LDA run on trigonal NbTaC [P3m1], -1.5% biaxial strain in the (0001) plane finished: calculated bandgap = 0.0 eV
HSE06@PBE run on LuNbO4 [P-4m2] finished: calculated bandgap = 3.9 eV
GGA-PBEsol run on osbornite (TiN), +1% uniaxial strain along [111] finished: calculated bandgap = 0.0 eV [lab value: unstrained TiN (rock-salt (B1), Fm-3m): band gap 0 eV (a metal, no gap)]
GGA-PBE run on rhombohedral Al3YO6 [R3], on the lattice of YGa3O6 finished: calculated bandgap = 4.1 eV
revPBE run on HfGeO4 [P21/c] finished: calculated bandgap = 2.4 eV
GW (G0W0@PBE) run on 1T-HfS2 [P-3m1], -3.6% biaxial strain in the (0001) plane finished: calculated bandgap = 1.3 eV [lab value: unstrained HfS2 (CdI2-type layered hexagonal, P-3m1): band gap 2.01 eV (single crystal, 300 K, optical absorption)]
HSE06@PBE run on monoclinic AlGaAsSb [Cm] finished: calculated bandgap = 0.9 eV
GGA-PBE run on monoclinic MoFeCa2O6 [P21/c], +3% biaxial strain in the (010) plane (remark: doubtful) finished: calculated bandgap = 0.2 eV
SCAN run on Pb2TiZrO6 [P4/mmm] finished: calculated bandgap = 2.0 eV
vdW-DF-cx run on monoclinic ordered SnS0.75Te1.25 [Pm], on the lattice of W4S3Te5 finished: calculated bandgap = 0.0 eV
LDA run on cubic BAs finished: calculated bandgap = 1.1 eV [lab value: band gap 1.82 eV (cubic (zinc blende), single crystal, 300 K, UV-visible absorption)]
HSE run on orthorhombic ordered Zr0.5Ti0.5O2 [Cmmm], -0.8% biaxial strain in the (100) plane finished: calculated bandgap = 3.7 eV [lab value: unstrained Zr0.5Ti0.5O2 (alloy, Pbcn): band gap 3.65 eV (diffuse reflectance at room temperature)]